GeSiO4 (P63) by r2SCAN+D3(BJ) => calculated direct band gap 5.182 eV
orthorhombic ordered Mg0.5Cd0.5F2 (Cmmm, orthorhombic), biaxial ε_∥ = +3%, (010) plane by GW (G₀W₀@PBE) => calculated direct band gap 7.577 eV
rhombohedral ordered Cd0.2Zn0.8S0.8Te0.2 (R3m, rhombohedral), biaxial ε_∥ = +1%, (0001) plane by DFT (PBE) => calculated direct band gap 0.155 eV
tetragonal ordered Ge0.5Si0.5S2 (I-4, tetragonal) by HSE06 hybrid DFT => calculated direct band gap 3.650 eV
trigonal In2GaAs3 (P3m1, trigonal) by PBEsol0 => calculated direct band gap 0.950 eV
monoclinic scandium tantalate (ScTaO4) (Pc, monoclinic) by SCAN => calculated direct band gap 3.506 eV
GeSSe, two-dimensional crystal, under an in-plane biaxial strain of +4% by DFT (PBEsol) => calculated direct band gap 0.672 eV
Li4SrSe2I2 (P4/mmm) by GW (G₀W₀@PBE) => calculated direct band gap 3.855 eV
spinel Rh2MgO4, -2% uniaxial strain parallel to [001] by HSE06@PBE (remark: doubtful: the step to a band edge, which was taken from another method's bands, may not hold here) => calculated direct band gap 2.865 eV
tetragonal MgNaAs (P4/nmm, tetragonal), -0.5% uniaxial strain parallel to [100] by HSE06 hybrid DFT => calculated direct band gap 1.782 eV
tetragonal Ca2Rb3Cl7 (I4/mmm, tetragonal), biaxial ε_∥ = -1%, (110) plane by DFT (PBEsol) => calculated direct band gap 5.107 eV
trigonal Al4Ga2PAs5 (P3m1, trigonal), +2.4% [0001]/[1-100] shear strain by HSE06@PBE => calculated direct band gap 1.793 eV
rhombohedral SnZnCa8O10 (R-3m, rhombohedral) by DFT (PBE) => calculated direct band gap 1.755 eV
zircon-type bismuth vanadate, at a pressure of 12 GPa by HSE06 hybrid DFT => calculated direct band gap 3.130 eV
hexagonal AlInO3 (P63/mmc, hexagonal), with the lattice vectors of InGaO3 by PBE0 => calculated direct band gap 4.584 eV
orthorhombic tantalum pentoxide (Ta2O5) (Cmmm, orthorhombic), biaxial ε_∥ = +2%, (100) plane by GLLB-SC => calculated direct band gap 4.892 eV [measured: unstrained Ta2O5 (Amm2): band gap 4.0 eV (powder, diffuse reflectance)]
trigonal ordered GaTe0.25Se0.75 (P3m1, trigonal) by HSE06@PBE => calculated direct band gap 1.098 eV
CuAu-ordered Ga0.5Al0.5N, -1% uniaxial strain parallel to [001] by HSE06 hybrid DFT => calculated direct band gap 4.173 eV
tetragonal ordered CsBaCl1.5Br1.5 (P-4m2, tetragonal), with the lattice vectors of Cs2Pb2Cl3Br3 by PBE+D3 => calculated direct band gap 4.281 eV
monoclinic NaCO2 (P21/c, monoclinic), +1% [010] uniaxial strain, lateral dimensions fixed by HSE06@PBE => calculated direct band gap 5.228 eV
HfSeTe, two-dimensional crystal by DFT-LDA => calculated direct band gap 0.698 eV
monoclinic PtHfSe4 (C2/m, monoclinic) by HSE06 hybrid DFT => calculated direct band gap 1.181 eV
MgZn2O3 (Cmc21), +4.5% shear strain between [010] and [100] by HSE06@PBE => calculated direct band gap 3.535 eV [measured: MgZn2O3 (alloy, P63mc): band gap 3.99 eV (film, optical transmission)]
GaAl2N3 (P-3m1) by HSE06 hybrid DFT => calculated direct band gap 3.675 eV [measured: GaAl2N3 (alloy, P63mc): band gap 4.87 eV (film, optical transmittance and reflectance)]
tetragonal Pb2Ba3O7 (I4/mmm, tetragonal) by HSE06 hybrid DFT => calculated direct band gap 1.895 eV
cubic ordered ZnTe0.25Se0.75 (P-43m, cubic) by DFT (PBEsol) => calculated direct band gap 0.994 eV
alpha-boron by AM05 => calculated direct band gap 1.887 eV [measured: B (amorphous): smallest direct gap 2.08 eV (298 K, onset of direct absorption, tentative assignment, 0.37 um film, optical absorption)]
ZrGeO4 (Cmmm), at 4.5 GPa by GW (G₀W₀@PBE) => calculated direct band gap 2.940 eV
rutile titanium dioxide, -0.8% uniaxial strain parallel to [001] by GW (G₀W₀@PBE) => calculated direct band gap 3.145 eV [measured: unstrained TiO2 (rutile, P42/mnm): smallest direct gap 3.2 eV]
gamma-CuBr (F-43m), +2% biaxial strain in the (111) plane by HSEsol => calculated direct band gap 1.982 eV [measured: unstrained CuBr (F-43m): band gap 3.0 eV]
rhombohedral HgMgAsBr (R3m, rhombohedral) by HSE06 hybrid DFT => calculated direct band gap 0.636 eV
hexagonal GeSb4Te7 (P-3m1) by DFT-LDA (remark: doubtful: the gap is so narrow that the bands may be crossed or inverted) => calculated direct band gap 0.085 eV